ClNi₃PY₂ (space group R3m, rhombohedral) by DFT-PBE → density of electronic states g(E) within roughly 0.2 eV on either side of the Fermi level 0.504 states/eV per atom
Fe3Co2Ni (space group P-3m1), +2.25% biaxial strain in the (0001) plane, other dimensions held by DFT-PBEsol (remark: doubtful) → E(ε) − E(0) 15.87 meV per atom
C11b tungsten disilicide, -0.8% biaxial strain in the (001) plane by DFT-PBE (remark: without LO-TO splitting) → top zone-centre optical mode 435 cm-1 [experiment: WSi2 (I4/mmm): highest zone-centre phonon = 450 cm⁻¹ (film, Raman scattering)]
S₂SnZn, ultrathin sheet by DFT-r2SCAN (remark: doubtful) → hole effective mass (harmonic mean over directions) 0.341 m0
Al₃Ba₂Ca₂Fe₂ (space group P6₃/mmc, hexagonal) by DFT-PBE → largest local spin magnetic moment μ_spin 2.450 μ_B
Ti3VC2N2 (space group R-3m), +0.8% uniaxial strain along [0001] by GFN1-xTB (tight binding) → cell volume per atom 8.9 Å³ per atom
FeLa₄Mn₃Si₄ (space group Pmm2, orthorhombic), +1.5% biaxial strain in the (001) plane by PET-OMat-S (machine-learned potential) → cell volume per atom 21.1 Å³ per atom
cubic cesium zirconium iodide by HSE06@PBE → theoretical energy band gap 2.91 eV
zincblende gallium arsenide (space group F-43m, cubic) by DFT-PBE (remark: doubtful: the gap is so narrow that the bands may be crossed or inverted) → theoretical energy band gap 0.13 eV [experiment: band gap = 1.42 eV (sphalerite, 298 K)]
MoN₂Zr (space group P-6m2, hexagonal) by LAK → ΔEf -0.92 eV/atom
C₄PtSnTa₄ (space group P3m1, trigonal), at 4.5 GPa by DFT-PBEsol → cell volume per atom 15.2 Å³ per atom
AlP3N4 (space group Pmm2) by DFT (LDA) → density of electronic states g(E) within roughly 0.2 eV on either side of the Fermi level 0.280 states/eV per atom
CdHgSeTe (space group R3m, rhombohedral) by DFT-r2SCAN (remark: doubtful: it includes the strain energy of another functional's geometry) → ΔEf -0.42 eV/atom
In4Al3P3As4 (space group R3m) by PBE+D3 → conduction-band effective mass 0.06 m0
BrIKLi (space group R3m, rhombohedral), at 1.5 GPa by DFT-PBE → conduction-band effective mass 0.36 m0
Ag₃Ta (space group Pm-3m, cubic), +3% uniaxial strain along [111] by rev-vdW-DF2 → density of electronic states g(E) within roughly 0.2 eV on either side of the Fermi level 1.918 states/eV per atom
scandium niobate (space group P-4m2, tetragonal), at 8 GPa by DFT (LDA) → hole effective mass (harmonic mean over directions) 1.213 m0
Pb5SnS3Se3 (space group Cm) by DFT-PBEsol → length of lattice vector a 21.93 Å, lattice parameter b 4.220 Å, unit cell dimension c 7.307 Å, ρ_calc 7.750 g/cc, average nearest-neighbor distance 2.939 Å, conventional unit-cell parameter β 109.5 °
InO₇ScSi₂ (space group C2, monoclinic) by revPBE → theoretical energy band gap 3.62 eV
Sn2SSe3 (space group P-3m1) by PBE+D3 → cell volume per atom 26.0 Å³ per atom
tin nitride (space group I-43d, cubic) by HSE06@PBE → theoretical direct gap Eg,dir 1.036 eV [experiment: Sn3N4 (γ, spinel, Fd-3m): band gap = 1.55 eV]
AuBiBr₆Cs₂ (space group P4/mmm, tetragonal), at 2 GPa by DFT-PBEsol → length of lattice vector a 5.493 Å, unit cell dimension c 11.10 Å, ρ_calc 5.705 g/cc, average nearest-neighbor distance 2.929 Å, minimum first-shell distance around Au 2.747 Å, largest Au–ligand distance in the first coordination shell 2.748 Å
AgTiCo6C2 (space group P4/mmm) by DFT-PBE → density of electronic states g(E) within roughly 0.2 eV on either side of the Fermi level 0.765 states/eV per atom, electron spin polarization in an energy window around EF -54.85 %, largest local spin magnetic moment μ_spin 0.985 μ_B
Ba₃HfO₉Ti₂ (space group Amm2, orthorhombic), +2% uniaxial strain along [001] by DFT-PBE → theoretical direct gap Eg,dir 2.722 eV